GGA-PBEsol run on Co1 Ge1 V1 [P-43m] finished: heat of formation = -0.17 eV per atom
GW (G0W0@PBE) run on Al1 Ga1 In2 O6 [Cm] finished: calculated electronic band gap = 3.28 eV
r²SCAN run on B2 Ta3 [P4/mbm], +0.5% [100] uniaxial strain finished: V/N = 12.6 A^3/atom
evGW0@r2SCAN run on Cu3PSe4 [Pmn21], +3% uniaxial strain along [100] (remark: doubtful: the result may owe much to the strain of another method's geometry) finished: calculated electronic band gap = 0.60 eV; vs measured: unstrained Cu3PSe4 (Pmn21): band gap 1.4 eV (powder, 295 K, diffuse reflectance)
PBE0-1/3 run on Na1 Tb1 Te2 [R-3m] finished: maximum local spin moment = 5.929 μ_B
PET-OMat-S (machine-learned potential) run on Co4 Mo1 Ru1 [F-43m] (remark: without LO-TO splitting) finished: highest Γ-point phonon frequency = 400 cm⁻¹
GGA-PBEsol run on Cd4 Se1 Te4 Zn1 [Cm] finished: heat of formation = -0.42 eV per atom
DSH run on tetragonal scheelite bismuth orthovanadate [I41/a], +0.8% isotropic strain within the (001) plane finished: calculated electronic band gap = 4.06 eV
HSE03 run on Ba2 Cu1 Ir1 O6 [I4/m], +3% isotropic strain within the (100) plane (remark: doubtful) finished: maximum local spin moment = 1.644 μ_B
TASK run on Pt1 S6 Sn1 Ti1 [R3], (0001)-plane biaxial strain: +2%, cell clamped out of plane finished: hole eff. mass (directional harmonic avg.) = 1.225 mₑ
HSE run on Ir3 Si2 Y1 [P6/mmm] finished: bulk modulus K = 229 GPa
vdW-DF2 run on Cu2ZnSiTe4 [Aem2] finished: DOS within ~0.4 eV of EF = 0.208 states/eV per atom
AM05 run on H6 K1 Mn1 Na1 [P4/nmm] (remark: doubtful: it includes the strain energy of another functional's geometry) finished: heat of formation = -0.09 eV per atom
GGA-PBEsol run on Lu4CO3 [Cmmm], -1.5% biaxial strain in the (001) plane finished: DOS within ~0.2 eV of EF = 0.246 states/eV per atom, E(ε) − E(0) = 7.005 meV per atom, mean in-plane normal stress in the tension-positive convention = -5.550 GPa
PBEsol+U run on Ba2 Fe1 O6 Pb1 [Fm-3m], under 9 GPa (remark: not the ground state) finished: total magnetic moment per atom = 0.40 Bohr magnetons per atom
GGA-PBEsol run on Ag1 Al2 Cu1 Te4 [Aem2] finished: calculated electronic band gap = 0.23 eV